Computed values

TiV2Mo (#225) | PBEsol | compression modulus 191 GPa
Eu2PBr (#166), uniaxial strain ε = +1% along [11-20] | SevenNet-0 (machine-learned potential) | strain energy Es 0.427 meV atom⁻¹ | σ_uniaxial (tensile > 0) 0.465 GPa
AgZn5 (#65) | HSE06 | calculated band gap 0.00 eV
Co2FeSi (Fm-3m) | HSE06 | magnetic moment per atom 1.50 μ_B/atom [expt.: saturation moment per atom = 1.492 μB (L2_1 Heusler, 5 K, SQUID magnetometry)]
HfZr2S3Se3 (#8) | vdW-DF-cx | calculated band gap 0.61 eV
Sn7Pb2Si5 (#160) | BEEF-vdW | calculated band gap 0.00 eV
Ta3Zr2Fe2 (C2/m), +1.2% biaxial strain in the (001) plane | HSE06 | DOS near EF (about ±0.2 eV) 0.599 states/eV per atom | strain energy Es 4.092 meV atom⁻¹ | direction-averaged in-plane stress σip (positive for tension) 2.901 GPa
C6Br6 (#14), -0.75% (100) biaxial strain | rVV10 | directionally averaged hole effective mass (harmonic mean) 1.875 m_e